Simulation summary

[MACE-MPA-0 (machine-learned potential)] B20 NiSi (P213) (remark: without LO-TO splitting): top zone-centre optical mode = 359 1/cm; vs expt.: NiSi (Pnma): highest zone-centre phonon 398 cm⁻¹ (film, Raman scattering at room temperature)